| compound | symmetry | system | method | remark | result | measured |
|---|---|---|---|---|---|---|
| BaAu2SiO3Se | P1 | - | SevenNet-0 (machine-learned potential) | - | cell volume per atom 21.0 Å3/atom | - |
| AlPS4 | I-4 | -2% biaxial strain in the (001) plane | PBEsol | - | cell volume per atom 21.6 Å3/atom | unstrained AlPS4 (P222): volume 23.99 Å³/atom (diffraction) |
| WSTe | F-43m | - | r²SCAN | without LO-TO splitting | top zone-centre optical mode 421 cm^-1 | - |
| Ta5Ru | C2/m | - | HSE06 | - | enthalpy of formation -0.29 eV per atom | - |
| K2CN2 | C2/m | - | HSE06 | - | computed band gap 4.47 eV | - |
| ZrTi2NbGe2 | P4mm | - | optPBE-vdW | - | cell volume per atom 17.5 Å3/atom | - |
| Sr2CrO2Cl2 | I4/mmm | on the lattice of Sr2CoO2Cl2 | r²SCAN | - | net magnetization 0.57 μB/atom | - |
| GaAlP2 | P-4m2 | -0.8% biaxial strain in the (110) plane | PBEsol | without LO-TO splitting | top zone-centre optical mode 454 cm^-1 | - |
| TiPt5P | P4/mmm | - | vdW-DF-C09 | - | D(E) averaged from about 0.2 eV below to about 0.2 eV above E_F 0.600 states/eV per atom | - |
| CO2 | R-3m | at 3 GPa | HSE06+D3 | - | a-axis length 4.998 Å; cell length c 5.139 Å; calculated density 1.972 g/cm³; average distance from each atom to its closest neighbor 1.161 Å; shortest bond length from C to its first coordination sphere 1.161 Å; longest C bond length in the first coordination shell 1.161 Å | CO2 (solid, Pa-3) at ambient pressure: density 1.562 g/cm³ (194.65 K, dry ice) |
| Mg4CdZnO6 | P-3m1 | -1.6% uniaxial strain along [0001] | LDA | - | computed lowest direct band-gap energy E_dir 2.347 eV | - |
| Ca2IrCuC | P4/mmm | - | PBEsol | - | cell volume per atom 19.1 Å3/atom | - |
| Sb2Se3 | C2/m | - | optB88-vdW | - | computed band gap 0.00 eV | Sb2Se3 (orthorhombic, Pnma): band gap 1.2 eV |
| Ru2RhAl3 | Cmmm | - | r²SCAN | - | D(E) averaged from about 0.2 eV below to about 0.2 eV above E_F 0.604 states/eV per atom | - |
| W3TaSe4Te4 | Pmm2 | - | LDA | doubtful: it includes the strain energy of another functional's geometry | enthalpy of formation -0.40 eV per atom | - |
| NbInPb | Cmcm | - | PET-OMAD-S (machine-learned potential) | - | lowest zone-centre optic mode frequency (negative when imaginary) 56.91 cm^-1 | - |
| K2HfBrI5 | I4mm | - | r2SCAN+SOC | - | enthalpy of formation -1.56 eV per atom | - |
| PoGa2Se4 | I4/m | - | LDA | without LO-TO splitting | top zone-centre optical mode 286 cm^-1 | - |
| RuIn3 | P42/mnm | - | HSE06 | - | computed band gap 0.59 eV | - |
| GaAlO2 | R-3m | +2.4% uniaxial strain along [1-100], other dimensions held | HSE06 | - | lowest zone-centre optic mode frequency (negative when imaginary) 115.0 cm^-1 | - |
| Co2Al2Si | P-3m1 | - | HISS | - | computed band gap 0.00 eV | - |
| Mn3GaN | P-4m2 | on the lattice of Mn3AgN | PBEsol | - | D(E) averaged from about 0.4 eV below to about 0.4 eV above E_F 0.895 states/eV per atom; maximum zone-centre phonon frequency ω_max of the modelled cell 674.1 cm^-1; largest atomic spin magnetic moment 2.200 Bohr magnetons | unstrained Mn3GaN (cubic, Pm-3m): ordered moment 2.34 μB (for Mn, 4.2 K) |
| CuHg2AlSe4 | I-4 | on the lattice of CuHg2AlS4 | GW (G0W0@HSE06) | - | computed lowest direct band-gap energy E_dir 1.203 eV | - |
| InAl7N5AsP2 | Pm | +2% uniaxial strain along [010], other dimensions held | r²SCAN | - | lowest zone-centre optic mode frequency (negative when imaginary) 82.57 cm^-1 | - |